Calculated properties

Task: estimate the r2SCAN result for Pd<sub>8</sub>GaSn<sub>2</sub> (No. 71).
Answer: average volume per atom 16.3 Å^3/atom

Q: What does r2SCAN+rVV10 give for C<sub>16</sub>H<sub>19</sub>BrO<sub>2</sub>S (No. 2)?
A: The average volume per atom is 9.4 Å^3/atom.

Task: estimate the r2SCAN result for AgAu<sub>14</sub>Sn (No. 123).
Answer: average volume per atom 17.8 Å^3/atom

Q: What does r2SCAN+U give for CaFe<sub>2</sub>O<sub>2</sub>(AsO<sub>4</sub>)<sub>2</sub> (No. 12)?
A: The average volume per atom is 12.2 Å^3/atom.

Q: What does r2SCAN give for TaCuGa (No. 38)?
A: The average volume per atom is 14.2 Å^3/atom.

Q: What does r2SCAN give for Cu<sub>5</sub>P (No. 12)?
A: The average volume per atom is 11.7 Å^3/atom.

Task: estimate the r2SCAN result for CrAu<sub>6</sub>Ga (No. 69).
Answer: average volume per atom 17.0 Å^3/atom

Task: estimate the r2SCAN result for MgRh<sub>6</sub>In<sub>5</sub> (No. 65).
Answer: average volume per atom 16.2 Å^3/atom

Q: What does r2SCAN give for Ta<sub>4</sub>Zn<sub>3</sub> (No. 191)?
A: The average volume per atom is 15.9 Å^3/atom.

Task: estimate the r2SCAN result for SrCa<sub>12</sub>Ag<sub>6</sub> (No. 204).
Answer: average volume per atom 34.1 Å^3/atom

Q: What does r2SCAN give for MgCoSb (R-3m)?
A: The average volume per atom is 18.0 Å^3/atom.

Task: estimate the r2SCAN result for TaCoNi<sub>4</sub> (No. 216).
Answer: average volume per atom 11.7 Å^3/atom

Q: What does r2SCAN give for Zr<sub>2</sub>MnNi<sub>2</sub> (No. 71)?
A: The average volume per atom is 16.1 Å^3/atom.

Task: estimate the r2SCAN result for CaMg2Ga (P4/nmm).
Answer: average volume per atom 24.7 Å^3/atom

Task: estimate the r2SCAN+U result for SrCaCu(PO<sub>4</sub>)<sub>2</sub> (No. 2).
Answer: average volume per atom 12.5 Å^3/atom

Q: What does r2SCAN give for TiNb<sub>5</sub> (No. 12)?
A: The average volume per atom is 17.9 Å^3/atom.

Task: estimate the r2SCAN result for Ba(AsF3)(AsF6)2 (P212121).
Answer: average volume per atom 15.9 Å^3/atom

Task: estimate the r2SCAN result for Zr<sub>3</sub>NiRhAuAl<sub>3</sub> (No. 174).
Answer: average volume per atom 17.2 Å^3/atom

Q: What does r2SCAN give for KHg<sub>2</sub>F<sub>7</sub> (No. 65)?
A: The average volume per atom is 16.8 Å^3/atom.

Task: estimate the r2SCAN+rVV10 result for ZnPo (No. 216).
Answer: average volume per atom 31.1 Å^3/atom
Measurements on ZnPo (F-43m) find a volume of 31.39 Å³/atom (diffraction).

Q: What does r2SCAN+rVV10 give for C<sub>16</sub>H<sub>18</sub>N<sub>2</sub>Zn (No. 2)?
A: The average volume per atom is 9.4 Å^3/atom.

Q: What does r2SCAN give for VMn<sub>3</sub>P<sub>4</sub> (No. 6)?
A: The average volume per atom is 13.3 Å^3/atom.

Task: estimate the r2SCAN result for Ca2Pd4P3 (I-4m2).
Answer: average volume per atom 17.9 Å^3/atom

Q: What does r2SCAN give for AuPu(PO4)2 (C2/m)?
A: The average volume per atom is 17.3 Å^3/atom.